{"compound": "Y4SnSiS2", "space_group": "I-4m2", "method": "r2SCAN", "cell volume per atom [A^3/atom]": 24.6}
{"compound": "AlRu7", "space_group": "I4/mmm", "method": "SevenNet-l3i5 (machine-learned potential)", "cell volume per atom [A^3/atom]": 14.1}
{"compound": "Ca2KPb2Rb3", "space_group": "Pm", "system": "(100) in-plane biaxial strain of +1.5%", "method": "PET-MAD-S 1.6 (machine-learned potential)", "cell volume per atom [A^3/atom]": 53.2}
{"compound": "CdO7Si2Zr", "space_group": "C2", "method": "r2SCAN", "cell volume per atom [A^3/atom]": 12.4}
{"compound": "PdNi3Au3In3", "space_group": "P3m1", "method": "SOGGA11", "cell volume per atom [A^3/atom]": 18.1}
{"compound": "In2AsP", "space_group": "Pmn21", "method": "PET-OMat-S (machine-learned potential)", "cell volume per atom [A^3/atom]": 28.0}
{"compound": "Hf10PdPt", "space_group": "C2/m", "method": "TM", "cell volume per atom [A^3/atom]": 20.2}
{"compound": "C7H3F2Sb", "space_group": "P21/m", "method": "rVV10", "cell volume per atom [A^3/atom]": 13.1}
{"compound": "AgAl2AuO4", "space_group": "P-6m2", "method": "PBEsol", "cell volume per atom [A^3/atom]": 11.0}
{"compound": "PbSSeZn", "space_group": "P2/m", "method": "PET-OMAD-S (machine-learned potential)", "cell volume per atom [A^3/atom]": 22.6}
{"compound": "AlB2-type TaB2", "space_group": "P6/mmm", "system": "+1.2% uniaxial strain along [11-20]", "method": "MS2", "cell volume per atom [A^3/atom]": 9.1, "experiment": "unstrained TaB2 (P6/mmm): volume = 8.98 Å³/atom (diffraction)"}
{"compound": "CrGeTa", "space_group": "P-62m", "method": "HSE06", "cell volume per atom [A^3/atom]": 14.3}